DFT results

With r2SCAN meta-GGA, we obtain for BaSr2Mg (space group P4mm) an elastic constant C33 of 18.42 GPa, an elastic constant C44 of 11.75 GPa, a highest zone-centre vibration of the computed cell of 163.5 cm⁻¹, a Poisson's ratio (Hill average) of 0.231, a longitudinal speed of sound in a polycrystal of 2.995 km/s and a transverse speed of sound in a polycrystal of 1.771 km/s.
With DFT (PBEsol), we obtain for Ta₂WAl (space group P4/mmm) an elastic constant C33 of 312.4 GPa, an elastic constant C44 of 111.6 GPa, a Poisson's ratio (Hill average) of 0.308, a longitudinal speed of sound in a polycrystal of 4.782 km/s, a transverse speed of sound in a polycrystal of 2.518 km/s and an elastic Debye temperature of 329.0 K.
With HSE06+D3(BJ), we obtain for NbSeSH (space group R3m) (m/n superlattice, m = 1, n = 1) an elastic constant C33 of 76.92 GPa, an elastic constant C44 of 27.45 GPa, a highest zone-centre vibration of the computed cell of 1441 cm⁻¹ and a Poisson's ratio (Hill average) of 0.209.
With DFT (PBEsol), we obtain for Ta2WTi (space group P4/mmm) an elastic constant C33 of 244.5 GPa, an elastic constant C44 of 39.35 GPa, a highest zone-centre vibration of the computed cell of 240.8 cm⁻¹, a Poisson's ratio (Hill average) of 0.389, a longitudinal speed of sound in a polycrystal of 4.168 km/s and a transverse speed of sound in a polycrystal of 1.774 km/s.
With DFT (PBEsol), we obtain for Ta2NbW3 (space group R-3m) an elastic constant C33 of 368.9 GPa, an elastic constant C44 of 83.18 GPa, a highest zone-centre vibration of the computed cell of 349.5 cm⁻¹, a Poisson's ratio (Hill average) of 0.336, a longitudinal speed of sound in a polycrystal of 4.823 km/s and a transverse speed of sound in a polycrystal of 2.397 km/s.
With optB88-vdW, we obtain for ordered Cs₀.₅Rb₀.₅CdSb (space group P4mm) an elastic constant C33 of 30.29 GPa, an elastic constant C44 of 6.13 GPa, a highest zone-centre vibration of the computed cell of 121.5 cm⁻¹, a Poisson's ratio (Hill average) of 0.300, a longitudinal speed of sound in a polycrystal of 2.538 km/s and a transverse speed of sound in a polycrystal of 1.355 km/s.
Calculations on AlB2-type niobium diboride (space group P6/mmm) with DFT (PBEsol) yield an elastic constant C33 of 462.8 GPa, an elastic constant C44 of 234.3 GPa, a Poisson's ratio (Hill average) of 0.211, a longitudinal speed of sound in a polycrystal of 9.213 km/s, a transverse speed of sound in a polycrystal of 5.578 km/s and an elastic Debye temperature of 879.2 K. As measured, it has a Debye temperature of 720 K (300 K).
With HSE06 hybrid DFT, we obtain for Ti₄WRu₃ (space group P4/mmm) an elastic constant C33 of 400.0 GPa, an elastic constant C44 of 97.18 GPa, a Poisson's ratio (Hill average) of 0.295, a longitudinal speed of sound in a polycrystal of 6.282 km/s, a transverse speed of sound in a polycrystal of 3.385 km/s and an elastic Debye temperature of 459.7 K.
With SG4, we obtain for MgP₂ (space group I4₁22) an elastic constant C33 of 102.8 GPa, an elastic constant C44 of 27.02 GPa, a highest zone-centre vibration of the computed cell of 430.8 cm⁻¹ and a Poisson's ratio (Hill average) of 0.330.
Calculations on ZrWSe4 (space group R3m) (2 + 2 superlattice) with rVV10 yield an elastic constant C33 of 49.45 GPa, an elastic constant C44 of 9.59 GPa and a Poisson's ratio (Hill average) of 0.290.
Calculations on palladium ditelluride (space group P3̄m1) with r2SCAN+D3(BJ) yield an elastic constant C33 of 73.22 GPa, an elastic constant C44 of 25.05 GPa, a Poisson's ratio (Hill average) of 0.303, a longitudinal speed of sound in a polycrystal of 3.508 km/s, a transverse speed of sound in a polycrystal of 1.863 km/s and an elastic Debye temperature of 213.9 K. As measured, it has a Debye temperature of 202 K (trigonal CdI2 type, single crystal, calorimetric, thermal relaxation calorimetry).
Calculations on copper(II) oxide (space group P4₂/mmc) with DFT (PBEsol) yield an elastic constant C33 of 371.8 GPa, an elastic constant C44 of 10.49 GPa, a Poisson's ratio (Hill average) of 0.430, a longitudinal speed of sound in a polycrystal of 5.634 km/s, a transverse speed of sound in a polycrystal of 1.976 km/s and an elastic Debye temperature of 303.8 K. Experimentally, CuO (C2/c) has a Poisson's ratio of 0.31 (polycrystal, measured elastic data extrapolated to full density) and a Debye temperature of 390 K (calorimetric, low-temperature heat capacity).